Mg5CuZn4 in P4/mmm, No. 123 was studied in r²SCAN, where its volume equals 17 Å³ per atom.

LiAgMnI4 in I-4 was studied in r2SCAN+U+rVV10, where its volume equals 36 Å³ per atom.

Zr4InSi in P4/mcc, No. 124 was studied in r²SCAN, where its volume equals 21 Å³ per atom.

Within r²SCAN, Li2YAlGe2 in Pmc21, No. 26 is found to have a volume of 19 Å³ per atom.

Within r2SCAN+rVV10, K3HCl2 in P-3m1, No. 164 is found to have a volume of 28 Å³ per atom.

Within r²SCAN, Y5SiS5 in C2/m is found to have a volume of 24 Å³ per atom.

CuGa5S8 in C2, No. 5 was studied in r²SCAN, where its volume equals 21 Å³ per atom.

U2Mo3Si4 in P21/c, No. 14 was studied in r²SCAN, where its volume equals 17 Å³ per atom.

Within r²SCAN, SrCr5Se8 in Cm, No. 8 is found to have a volume of 22 Å³ per atom.

Within r²SCAN, Pd5Zn2In in I4/mmm, No. 139 is found to have a volume of 15 Å³ per atom.

Within r²SCAN, Pd9Pt2Ag in P4/mmm is found to have a volume of 15 Å³ per atom.

WMo2Fe in Cmm2 was studied in r²SCAN, where its volume equals 15 Å³ per atom.

C2H8Ag2ClN5O3S2 in P-1, No. 2 was studied in r2SCAN+rVV10, where its volume equals 12 Å³ per atom. Measurements on C2H8Ag2ClN5O3S2 (P-1) find a volume of 12.23 Å³/atom (173 K, diffraction).

Within r²SCAN, Rh2Pt3 in I4/mmm, No. 139 is found to have a volume of 15 Å³ per atom.

Within r²SCAN, CaYGe2 in Amm2, No. 38 is found to have a volume of 23 Å³ per atom.

MgTi2C in R-3m, No. 166 was studied in r²SCAN, where its volume equals 15 Å³ per atom.